First-principles data

Compound & Space group & Case & Functional & Remark & Result & experiment \\
\hline
NiIrSr & Imma, no. 74 & Ag-for-Ir substitution (AgIr), 1 out of 12 & PBEsol+DMFT & - & largest lasting moment of a d shell in the paramagnet 0.187 μB; largest instantaneous moment of a d shell 0.990 μB & - \\
La2Pd4GaAl3 & C222 & neutral H interstitial, 30-atom cell & HSE06 & - & density of states within about 0.4 eV of the Fermi level 0.493 states/eV per atom & - \\
Hf2Au8Zn & Immm & - & mBEEF & doubtful: it includes the strain energy of another functional's geometry & formation energy -0.4 eV/atom & - \\
PdCoSr$_{2}$N & P4/mmm, no. 123 & Ba-for-Sr substitution (BaSr), 1 out of 12 & SevenNet-l3i5 (machine-learned potential) & - & substitution energy 0.1 eV & - \\
ordered CaSi$_{0.5}$Ge$_{0.5}$O$_{3}$ & Fm-3m, no. 225 & - & EV93 & - & electron effective mass 0.30 m_e & - \\
Li4CuNBr2 & Immm & - & PBEsol & doubtful & hole mass (harmonic mean over directions) 1.099 m_e & - \\
CrUC$_{2}$ & Pnma, no. 62 & B-for-C substitution (BC) (6-fold site), 1 out of 16 & r2SCAN & - & lattice constant a 5.480 Å; lattice constant b 3.134 Å; lattice constant c 10.69 Å; mean distance from the doped site to its 6 nearest neighbours 2.337 Å; change in volume per atom 0.545 % & - \\
FeTlS$_{2}$ & C2/m, no. 12 & - & r2SCAN & not the ground state; doubtful & lattice constant a 11.61 Å; lattice constant b 5.059 Å; lattice constant c 6.781 Å & a = 11.636, b = 5.304, c = 6.799 Å (X-ray diffraction, on the paper's own axes) \\
Ag$_{8}$Au$_{3}$ (1 0 0) surface & C2/m, no. 12 & 13.1 Å thick film & r²SCAN+SOC & doubtful: it includes the strain energy of another functional's geometry & surface energy 1.1 J/m2 & - \\
Ag$_{8}$Y (1 1 0) surface & I4/mmm, no. 139 & 6.2 Å thick film & HSE06 & - & calculated band gap 0.0 eV & - \\
Tl$_{2}$ScRbCl$_{6}$ & R3, no. 146 & - & PBEsol & - & formation energy -1.7 eV/atom & - \\
CuSnSbSe3 & P21/m & (010) surface, 6.0 Å film & HSE12s & - & electron affinity 4.2 eV & - \\
LaMgSb$_{2}$ & P4/nmm, no. 129 & neutral missing Sb atom (VSb) (4-fold site), calculated in a cell of 32 atoms & r2SCAN & - & mean outward shift of the defect site's first shell of neighbours -0.248 Å; largest shift of a host atom 0.249 Å & - \\
ordered Ba$_{0.25}$Sr$_{0.75}$CdSbBr & Pm, no. 6 & - & PBEsol & doubtful: the gap is so narrow that the bands may be inverted & hole mass (harmonic mean over directions) 0.240 m_e & - \\
Au$_{4}$PtSc$_{5}$ & P4/mmm, no. 123 & - & r2SCAN & - & calculated band gap 0.0 eV & - \\
ordered GaP$_{0.75}$Sb$_{0.25}$ & I-42m, no. 121 & - & HSE06 & - & calculated widest gap near the Fermi level 1.623 eV; calculated gap between filled and empty levels 1.623 eV & - \\
ordered Mg$_{0.5}$Zn$_{0.5}$VO$_{3}$ & Amm2, no. 38 & - & TM & - & volume 14 Å³/atom & - \\
ZnRh$_{4}$Sc$_{3}$ (10-10) surface & R-3m, no. 166 & 6.4 Å thick film & PBEsol & - & work function 3.9 eV & - \\
RhIrFeV & I-4m2, no. 119 & neutral Fe antisite on the Rh site (Fe$_{\mathrm{Rh}}$), calculated in a cell of 32 atoms & PBEsol & doubtful & mean outward shift of the defect site's first shell of neighbours -0.034 Å; largest shift of a host atom 0.062 Å & - \\
TiNbNi & Ima2 & - & PET-OMat-S (machine-learned potential) & - & shear modulus (Hill average) 28.48 GPa; Young's modulus (Hill average) 80.54 GPa; Poisson's ratio (Hill average) 0.414; longitudinal speed of sound in a polycrystal 5.172 km/s; transverse speed of sound in a polycrystal 1.982 km/s; elastic Debye temperature 270.0 K & - \\
Mg$_{2}$NH & Fd-3m, no. 227 & - & PET-MAD-S 1.6 (machine-learned potential) & - & Poisson's ratio (Hill average) 0.241; longitudinal speed of sound in a polycrystal 7.984 km/s; transverse speed of sound in a polycrystal 4.666 km/s; elastic Debye temperature 693.4 K & - \\
Ru2CoNi & P-6m2 & - & r2SCAN & - & density of states within about 0.4 eV of the Fermi level 1.069 states/eV per atom; spin polarisation near the Fermi level 12.79 %; largest spin moment on one atom 1.699 μB & - \\
RhSc$_{5}$Mg$_{4}$ & P4/mmm, no. 123 & - & MGGAC & doubtful & density of states within about 0.2 eV of the Fermi level 0.669 states/eV per atom & - \\
TlAsTe$_{2}$ (11-20) surface & R3m, no. 160 & 10.4 Å thick film & HSE06 & - & surface energy 0.1 J/m2 & - \\
ordered Ba$_{0.5}$Sr$_{0.5}$ (10-10) surface & P-3m1, no. 164 & 3.7 Å thick film & HSE06 & - & work function 2.4 eV & - \\
corundum-type Ti$_{2}$O$_{3}$ & - & - & HSE06 & - & density of states within about 0.4 eV of the Fermi level 0.009 states/eV per atom & - \\
Co$_{4}$Ir (0 0 1) surface & I4/mmm, no. 139 & 8.5 Å thick film & PBEsol & - & magnetic moment 1.3 μB/atom & - \\
PdTl2F6 & P-3m1 & - & PBEsol & without LO-TO splitting & highest zone-center phonon 561 cm-1 & - \\
Al$_{7}$N$_{2}$As$_{5}$ & Cm, no. 8 & Si-for-As substitution (SiAs) (site 3 of 3), 1 out of 10 & SevenNet-0 (machine-learned potential) & - & substitution energy 1.2 eV & - \\
Ni$_{5}$Sc$_{4}$Ca & P4/mmm, no. 123 & - & PBEsol & - & density of states within about 0.2 eV of the Fermi level 0.608 states/eV per atom & - \\
alpha-CdCs$_{2}$I$_{4}$ & - & neutral missing I atom (VI) (4-fold site), calculated in a cell of 28 atoms & PBEsol & - & mean outward shift of the defect site's first shell of neighbours -0.519 Å; largest shift of a host atom 0.560 Å & - \\
SnPbMgSe$_{3}$ (11-20) surface & P3m1, no. 156 & 8.3 Å thick film & HISS & - & ionization potential 5.4 eV & - \\